{"compound": "Ru4Fe2AlB2", "space_group": "P4/mmm, No. 123", "method": "PBE", "magnetization M [μB/atom]": 0.0}
{"compound": "TaVS5", "space_group": "I4mm, No. 107", "method": "PET-OMAD-S (machine-learned potential)", "average volume per atom [Å³ per atom]": 31}
{"compound": "Ga3SbN4", "space_group": "P-43m", "method": "PBE", "remark": "without LO-TO splitting", "ω_max(Γ) [cm⁻¹]": 524}
{"compound": "TlInClBr", "space_group": "P4mm, No. 99", "system": "+1% uniaxial deformation along [001]", "method": "PBE", "m_h* (harmonic average over directions) [m_e]": 0.458, "energy relative to the unstrained structure [meV atom⁻¹]": 0.146, "tension-positive uniaxial stress [GPa]": 0.147}
{"compound": "yttrium niobate", "space_group": "Imm2, No. 44", "method": "SevenNet-0 (machine-learned potential)", "wavenumber of the lowest-lying optical phonon at the Brillouin zone centre (negative if imaginary) [cm⁻¹]": 37.02}
{"compound": "SnGeSiN4", "space_group": "Pm, No. 6", "system": "+1.8% [010]/[001] shear strain", "method": "PBE", "remark": "doubtful: the k-points may have missed a band edge, or a crossing of bands", "m_h* (harmonic average over directions) [m_e]": 1.685}
{"compound": "In4P2AsSb", "space_group": "Pmm2, No. 25", "method": "PBE", "E_form [eV atom⁻¹]": -0.2}
{"compound": "Pt3TeSSe4", "system": "atomically thin sheet", "method": "PBEsol", "remark": "doubtful", "conduction band minimum below the vacuum level [eV]": 4.6}
{"compound": "hcp Mg", "space_group": "P63/mmc", "system": "at 1 GPa", "method": "MEAM (force field)", "average volume per atom [Å³ per atom]": 23, "measured": "Mg (P63/mmc) at ambient pressure: volume 23.79 Å³/atom (diffraction)"}
{"compound": "Cs2PbSe3", "space_group": "Cmcm", "system": "on the lattice of Cs2PbS3", "method": "HSE06", "calculated bandgap [eV]": 0.0}
{"compound": "silicon", "space_group": "Pm-3m, No. 221", "system": "+2% isotropic strain within the (111) plane", "method": "PW91", "electronic density of states near the Fermi level (within about 0.2 eV) [states/eV per atom]": 0.446, "average Fermi velocity [10⁵ m/s]": 12.52}
{"compound": "PtNi3Si4", "space_group": "Pm", "method": "PBE", "distance from platinum to the closest atom in its first coordination shell [Å]": 2.387, "first-shell Pt bond distance (max.) [Å]": 2.798}
{"compound": "Hf2NbTiO8", "space_group": "P-42m, No. 111", "method": "PBEsol", "remark": "doubtful: the run may have ended in a false, metastable or unconverged electronic or spin state", "electronic density of states near the Fermi level (within about 0.4 eV) [states/eV per atom]": 0.369, "max. atomic spin moment m_s [μB]": 0.000}
{"compound": "PbGe2S3", "space_group": "Immm, No. 71", "method": "MACE-MPA-0 (machine-learned potential)", "E_form [eV atom⁻¹]": -0.3}
{"compound": "Ge4SSeTe2", "system": "sheet, +1% biaxial strain in its plane", "method": "LDA", "effective mass of electrons [m_e]": 0.17}
{"compound": "ScGe2SbS5", "space_group": "P3m1, No. 156", "method": "revPBE", "remark": "doubtful: it includes the strain energy of another functional's geometry", "E_form [eV atom⁻¹]": -0.6}